DFT results

At the DFT-r2SCAN level, Co2Mo (space group #63) (P = 15 GPa) (remark: without LO-TO splitting) shows a highest zone-center phonon frequency of 323 cm⁻¹.

At the DFT-PBEsol level, ordered Mg0.75Hg0.25Te (space group #215) shows a birefringence (extraordinary less ordinary index) of 0.000.

According to DFT-PBEsol, Fe3ZnY2 (space group #166) has a formation energy of -0.09 eV per atom.

At the PET-MAD-S 1.6 (machine-learned potential) level, ordered Hg0.5Zn0.5Se0.75Te0.25 (space group #8) (ε_biax = +1.2% in the (001) plane) shows an energy relative to the unstrained cell of 1.517 meV/atom and a mean in-plane stress, positive in tension of 0.757 GPa.

According to DFT-HSE06, ZrSn3O8 (space group Cm) has a mean distance from Sn to its 6 nearest neighbours of 2.077 Å and a mean distance from Zr to its 6 nearest neighbours of 2.109 Å.

At the GFN1-xTB (tight binding) level, NbTi4C4 (space group #87) shows a volume of 10.3 Å³ per atom.

According to MACE-MPA-0 (machine-learned potential), ordered In0.6Al0.4P0.4As0.6 (space group #44) has a shear modulus (Hill average) of 28.41 GPa, a Young's modulus (Hill average) of 74.73 GPa, a Poisson's ratio (Hill average) of 0.315, a Vickers hardness (empirical estimate) of 4.290 GPa, a longitudinal speed of sound in a polycrystal of 4.884 km/s and a transverse speed of sound in a polycrystal of 2.537 km/s.

At the DFT-PBEsol level, ordered Ga0.25Al0.75Sb0.25As0.75 (space group #160) ([1-100] axis strained uniaxially by -1.2%) (remark: without LO-TO splitting) shows a highest zone-center phonon frequency of 362 cm⁻¹.

At the DFT-r2SCAN level, zircon-type hafnium(IV) silicate shows a shear modulus (Hill average) of 117.8 GPa, a Young's modulus (Hill average) of 304.2 GPa, an elastic constant C11 of 460.8 GPa, an elastic constant C12 of 74.09 GPa, an elastic constant C13 of 158.6 GPa and an elastic constant C33 of 506.5 GPa. In the lab, HfSiO4 (I41/amd) shows a Young's modulus of 297 GPa (powder, nanoindentation).

At the DFT-HSE06 level, In3ZrHf2 (space group #65) shows a bulk modulus of 104 GPa.

At the DFT-r2SCAN level, CaIrSn (space group P4/nmm) (+1.5% biaxial strain in the (001) plane) shows a lowest optical phonon at the zone centre (negative if imaginary) of 83.18 cm⁻¹.

According to MN12-SX, ordered CdSe0.5Te0.5 (space group #31) has a calculated smallest direct gap of 1.208 eV.

At the MACE-MPA-0 (machine-learned potential) level, Zn3BeTe4 (space group #215) (ε_biax = +3% in the (001) plane) shows an energy relative to the unstrained cell of 9.587 meV/atom and a mean in-plane stress, positive in tension of 1.800 GPa.

According to MS0, CsHBrI (space group Pm) (remark: doubtful: it relaxed to a cell whose proportions differ from the given one's by over 8%) has a formation energy of -1.05 eV per atom.

At the DFT-PBEsol level, GaB2N2P (space group #119) (remark: doubtful) shows a static dielectric constant of 11.7.

According to WC, Cu4HgHf (space group #216) has a longitudinal speed of sound in a polycrystal of 4.884 km/s, a transverse speed of sound in a polycrystal of 2.653 km/s and an elastic Debye temperature of 369.0 K.

At the BEEF-vdW level, Al2B2P3As (space group #156) shows a lowest optical phonon at the zone centre (negative if imaginary) of 64.36 cm⁻¹.

According to DFT-PBEsol, Nb2BaF6 (space group #162) (remark: doubtful: the gap is so narrow that the bands may be inverted) has a hole mass (harmonic mean over directions) of 0.150 m_e.

According to rVV10, ZrTe2 (space group R-3m) (at 1.5 GPa) has a calculated band gap of 0.00 eV.

According to DFT-r2SCAN, ordered Zr0.5Ti0.5GeO4 (space group #71) has a volume of 10.5 Å³ per atom.

According to DFT-HSE06, NiZr3 (space group #123) (remark: without LO-TO splitting) has a highest zone-center phonon frequency of 209 cm⁻¹.

According to PET-OMat-S (machine-learned potential), Ca3In6BiSb2 (space group C2/m) (remark: without LO-TO splitting) has a highest zone-center phonon frequency of 170 cm⁻¹.

At the SevenNet-l3i5+D3(BJ) (machine-learned potential) level, In6NP4As (space group R3) (+1% biaxial strain in the (0001) plane) shows an energy relative to the unstrained cell of 1.631 meV/atom and a mean in-plane stress, positive in tension of 1.094 GPa.

According to DFT-r2SCAN, AlMo2TiC2 MAX phase has a volume of 12.1 Å³ per atom.